Simulation summary

HSEsol run on Ga2SiTe [I-42d] finished: theoretical smallest direct gap = 1.46 eV, theoretical SOC-corrected band gap = 1.17 eV, D_calc = 4.85 g/cm3, energy relative to competing phases = 29 meV per atom
DFT-HSE06 run on HSbSr₂ [P4/nmm] finished: theoretical smallest direct gap = 1.76 eV
DFT-HSE06 run on NiO [Fm3̄m] finished: theoretical smallest direct gap = 5.02 eV; vs measured: NiO (R-3m): band gap = 4.0 eV (powder, O K-edge x-ray emission and absorption)
DFT-HSE06 run on BaSrDySbO6 [F-43m] (remark: 4f levels left out) finished: theoretical smallest direct gap = 5.52 eV
DFT-HSE06 run on Sc2GeTe4 [C2/m] finished: theoretical smallest direct gap = 1.27 eV
DFT-HSE06 run on GeMnO₃ ilmenite finished: theoretical smallest direct gap = 3.60 eV, theoretical SOC-corrected band gap = 3.50 eV
DFT-r2SCAN run on Ca₂ClN [R3̄m] finished: theoretical smallest direct gap = 2.71 eV
r²SCANh run on Li₂Te₃Th [C2/m] finished: theoretical smallest direct gap = 2.16 eV, theoretical SOC-corrected band gap = 2.01 eV, D_calc = 5.82 g/cm3, energy relative to competing phases = -5 meV per atom
DFT-HSE06 run on Zn4Ta2O9 [P-3c1] finished: theoretical smallest direct gap = 4.88 eV, theoretical SOC-corrected band gap = 4.77 eV
DFT-HSE06 run on γ-Ca₂O₄Si finished: theoretical smallest direct gap = 6.06 eV
DFT-HSE06 run on O₆ThTi₂ [C2/c] finished: theoretical smallest direct gap = 5.06 eV, theoretical SOC-corrected band gap = 4.87 eV
DFT-HSE06 run on BaC₂CdO₆ [R3̄] finished: theoretical smallest direct gap = 5.71 eV
r²SCAN+U run on NiTi2O2(PO4)2 [P21/c] finished: theoretical smallest direct gap = 3.52 eV
DFT-HSE06 run on CrGaO₃ [C2/c] finished: theoretical smallest direct gap = 4.76 eV
DFT-HSE06 run on Ag₂Se [Pnma] finished: theoretical smallest direct gap = 0.33 eV, theoretical SOC-corrected band gap = 0.18 eV; vs measured: Ag2Se (P212121): band gap = 0.08 eV (293 K), band gap = 0.2 eV (polycrystal)
DFT-HSE06 run on AsCdGeP [I2₁2₁2₁] finished: theoretical smallest direct gap = 1.05 eV